compound & symmetry & functional & remark & result & experiment \\
\hline
LuMg2 Laves phase & - & DFT-r2SCAN & metallic, and in good metals electrons carry most of the heat & electronic part of the thermal conductivity at room temperature derived from the electrical resistivity via the W–F law 29 W/mK; bulk/shear modulus ratio 1.60; longitudinal sound velocity 4.17 km/s; transverse sound velocity 2.43 km/s; Debye sound velocity vD 2.70 km/s; Debye temp. 276 K; minimum phonon thermal conductivity 0.59 W/mK & - \\
Ti2NbSi & #63 & DFT-r2SCAN & metallic, and in good metals electrons carry most of the heat & electronic part of the thermal conductivity at room temperature derived from the electrical resistivity via the W–F law 18 W/mK; bulk/shear modulus ratio 2.04; longitudinal sound velocity 6.85 km/s; transverse sound velocity 3.73 km/s; Debye sound velocity vD 4.16 km/s; Debye temp. 489 K; minimum phonon thermal conductivity 1.2 W/mK & - \\
AuBe & #198 & DFT-r2SCAN & metallic, and in good metals electrons carry most of the heat & electronic part of the thermal conductivity at room temperature derived from the electrical resistivity via the W–F law 30 W/mK; bulk/shear modulus ratio 3.27; longitudinal sound velocity 4.12 km/s; transverse sound velocity 1.92 km/s; Debye sound velocity vD 2.16 km/s; Debye temp. 275 K; minimum phonon thermal conductivity 0.81 W/mK & Debye temperature = 295 K (B20 (FeSi type), calorimetric, low-temperature heat capacity) \\
Sr3Mg7Ga4 & C2/m & DFT-r2SCAN & metallic, and in good metals electrons carry most of the heat & electronic part of the thermal conductivity at room temperature derived from the electrical resistivity via the W–F law 19 W/mK; bulk/shear modulus ratio 1.49; longitudinal sound velocity 4.69 km/s; transverse sound velocity 2.79 km/s; Debye sound velocity vD 3.09 km/s; Debye temp. 314 K; minimum phonon thermal conductivity 0.67 W/mK & - \\
CuNb2CS2 & #156 & DFT-r2SCAN & metallic, and in good metals electrons carry most of the heat & electronic part of the thermal conductivity at room temperature derived from the electrical resistivity via the W–F law 11 W/mK; bulk/shear modulus ratio 2.13; longitudinal sound velocity 6.59 km/s; transverse sound velocity 3.54 km/s; Debye sound velocity vD 3.95 km/s; Debye temp. 480 K; minimum phonon thermal conductivity 1.3 W/mK & - \\
Y4SbS3 & #65 & DFT-r2SCAN & metallic, and in good metals electrons carry most of the heat & electronic part of the thermal conductivity at room temperature derived from the electrical resistivity via the W–F law 15 W/mK; bulk/shear modulus ratio 1.70; longitudinal sound velocity 5.51 km/s; transverse sound velocity 3.16 km/s; Debye sound velocity vD 3.51 km/s; Debye temp. 366 K; minimum phonon thermal conductivity 0.81 W/mK & - \\
TiNbGa6 & P4/mmm & DFT-r2SCAN & metallic, and in good metals electrons carry most of the heat & electronic part of the thermal conductivity at room temperature derived from the electrical resistivity via the W–F law 45 W/mK; bulk/shear modulus ratio 1.32; longitudinal sound velocity 5.80 km/s; transverse sound velocity 3.56 km/s; Debye sound velocity vD 3.93 km/s; Debye temp. 469 K; minimum phonon thermal conductivity 1.2 W/mK & - \\
Ti2CuSi4 & #63 & DFT-r2SCAN & metallic, and in good metals electrons carry most of the heat & electronic part of the thermal conductivity at room temperature derived from the electrical resistivity via the W–F law 24 W/mK; bulk/shear modulus ratio 1.28; longitudinal sound velocity 7.83 km/s; transverse sound velocity 4.85 km/s; Debye sound velocity vD 5.34 km/s; Debye temp. 663 K; minimum phonon thermal conductivity 1.7 W/mK & - \\
MoPt2Si3 & Pmc21 & DFT-r2SCAN & metallic, and in good metals electrons carry most of the heat & electronic part of the thermal conductivity at room temperature derived from the electrical resistivity via the W–F law 34 W/mK; bulk/shear modulus ratio 2.02; longitudinal sound velocity 5.67 km/s; transverse sound velocity 3.10 km/s; Debye sound velocity vD 3.45 km/s; Debye temp. 420 K; minimum phonon thermal conductivity 1.1 W/mK & - \\
ZrTi2Ag & #123 & DFT-r2SCAN & metallic, and in good metals electrons carry most of the heat & electronic part of the thermal conductivity at room temperature derived from the electrical resistivity via the W–F law 16 W/mK; bulk/shear modulus ratio 2.04; longitudinal sound velocity 4.79 km/s; transverse sound velocity 2.61 km/s; Debye sound velocity vD 2.91 km/s; Debye temp. 326 K; minimum phonon thermal conductivity 0.79 W/mK & - \\
Ca2PtZn & #38 & DFT-r2SCAN & metallic, and in good metals electrons carry most of the heat & electronic part of the thermal conductivity at room temperature derived from the electrical resistivity via the W–F law 44 W/mK; bulk/shear modulus ratio 2.15; longitudinal sound velocity 3.69 km/s; transverse sound velocity 1.98 km/s; Debye sound velocity vD 2.21 km/s; Debye temp. 227 K; minimum phonon thermal conductivity 0.51 W/mK & - \\
Ni2Pd & #139 & DFT-r2SCAN & metallic, and in good metals electrons carry most of the heat & electronic thermal conductivity at room temperature from the Wiedemann–Franz law (PBEsol) 260 W/mK; bulk/shear modulus ratio 2.48; longitudinal sound velocity 5.50 km/s; transverse sound velocity 2.82 km/s; Debye sound velocity vD 3.15 km/s; Debye temp. 409 K; minimum phonon thermal conductivity 1.2 W/mK & - \\
TiCr2 & Fd-3m & DFT-r2SCAN & metallic, and in good metals electrons carry most of the heat & electronic part of the thermal conductivity at room temperature derived from the electrical resistivity via the W–F law 52 W/mK; bulk/shear modulus ratio 2.67; longitudinal sound velocity 7.08 km/s; transverse sound velocity 3.54 km/s; Debye sound velocity vD 3.97 km/s; Debye temp. 500 K; minimum phonon thermal conductivity 1.4 W/mK & - \\
Nb3Mo2Rh & #123 & DFT-r2SCAN & metallic, and in good metals electrons carry most of the heat & electronic part of the thermal conductivity at room temperature derived from the electrical resistivity via the W–F law 32 W/mK; bulk/shear modulus ratio 3.28; longitudinal sound velocity 5.74 km/s; transverse sound velocity 2.67 km/s; Debye sound velocity vD 3.01 km/s; Debye temp. 352 K; minimum phonon thermal conductivity 0.95 W/mK & - \\
GaHfSe & #129 & DFT-r2SCAN & metallic, and in good metals electrons carry most of the heat & electronic part of the thermal conductivity at room temperature derived from the electrical resistivity via the W–F law 28 W/mK; bulk/shear modulus ratio 2.11; longitudinal sound velocity 4.42 km/s; transverse sound velocity 2.38 km/s; Debye sound velocity vD 2.66 km/s; Debye temp. 297 K; minimum phonon thermal conductivity 0.72 W/mK & - \\
Y3SiTe2 & Immm & r2SCAN+rVV10 & metallic, and in good metals electrons carry most of the heat & r²SCAN Wiedemann-Franz electronic thermal conductivity κel at room temperature 29 W/mK; bulk/shear modulus ratio 1.59; longitudinal sound velocity 4.75 km/s; transverse sound velocity 2.78 km/s; Debye sound velocity vD 3.08 km/s; Debye temp. 303 K; minimum phonon thermal conductivity 0.63 W/mK & - \\
Ti6PdAs2 & #189 & DFT-r2SCAN & metallic, and in good metals electrons carry most of the heat & electronic part of the thermal conductivity at room temperature derived from the electrical resistivity via the W–F law 12 W/mK; bulk/shear modulus ratio 1.97; longitudinal sound velocity 6.30 km/s; transverse sound velocity 3.47 km/s; Debye sound velocity vD 3.86 km/s; Debye temp. 455 K; minimum phonon thermal conductivity 1.1 W/mK & - \\
LaIrSi & #198 & DFT-r2SCAN & metallic, and in good metals electrons carry most of the heat & electronic part of the thermal conductivity at room temperature derived from the electrical resistivity via the W–F law 13 W/mK; bulk/shear modulus ratio 5.04; longitudinal sound velocity 4.05 km/s; transverse sound velocity 1.61 km/s; Debye sound velocity vD 1.82 km/s; Debye temp. 193 K; minimum phonon thermal conductivity 0.52 W/mK & Debye temperature = 205 K (polycrystal, calorimetric, T^3 term of the low-temperature heat capacity) \\
Pd5CdP & #123 & DFT-r2SCAN & metallic, and in good metals electrons carry most of the heat & electronic part of the thermal conductivity at room temperature derived from the electrical resistivity via the W–F law 71 W/mK; bulk/shear modulus ratio 3.05; longitudinal sound velocity 4.77 km/s; transverse sound velocity 2.28 km/s; Debye sound velocity vD 2.56 km/s; Debye temp. 306 K; minimum phonon thermal conductivity 0.84 W/mK & - \\
BaCuIn2Sn & #107 & DFT-r2SCAN & metallic, and in good metals electrons carry most of the heat & electronic part of the thermal conductivity at room temperature derived from the electrical resistivity via the W–F law 33 W/mK; bulk/shear modulus ratio 1.90; longitudinal sound velocity 3.50 km/s; transverse sound velocity 1.95 km/s; Debye sound velocity vD 2.17 km/s; Debye temp. 217 K; minimum phonon thermal conductivity 0.46 W/mK & - \\
Ca3ZnAl3Sn2 & P-62m & DFT-r2SCAN & metallic, and in good metals electrons carry most of the heat & electronic part of the thermal conductivity at room temperature derived from the electrical resistivity via the W–F law 15 W/mK; bulk/shear modulus ratio 1.52; longitudinal sound velocity 5.05 km/s; transverse sound velocity 2.99 km/s; Debye sound velocity vD 3.31 km/s; Debye temp. 345 K; minimum phonon thermal conductivity 0.75 W/mK & - \\
Sc3VRu4 & #123 & DFT-r2SCAN & metallic, and in good metals electrons carry most of the heat & electronic part of the thermal conductivity at room temperature derived from the electrical resistivity via the W–F law 110 W/mK; bulk/shear modulus ratio 2.26; longitudinal sound velocity 5.95 km/s; transverse sound velocity 3.14 km/s; Debye sound velocity vD 3.51 km/s; Debye temp. 419 K; minimum phonon thermal conductivity 1.1 W/mK & - \\
Mg2AgAu4Zn & #123 & DFT-r2SCAN & metallic, and in good metals electrons carry most of the heat & electronic part of the thermal conductivity at room temperature derived from the electrical resistivity via the W–F law 100 W/mK; bulk/shear modulus ratio 4.30; longitudinal sound velocity 3.41 km/s; transverse sound velocity 1.43 km/s; Debye sound velocity vD 1.62 km/s; Debye temp. 188 K; minimum phonon thermal conductivity 0.53 W/mK & - \\
Ni5InP & #123 & DFT-r2SCAN & metallic, and in good metals electrons carry most of the heat & electronic part of the thermal conductivity at room temperature derived from the electrical resistivity via the W–F law 64 W/mK; bulk/shear modulus ratio 2.32; longitudinal sound velocity 5.88 km/s; transverse sound velocity 3.08 km/s; Debye sound velocity vD 3.44 km/s; Debye temp. 446 K; minimum phonon thermal conductivity 1.3 W/mK & - \\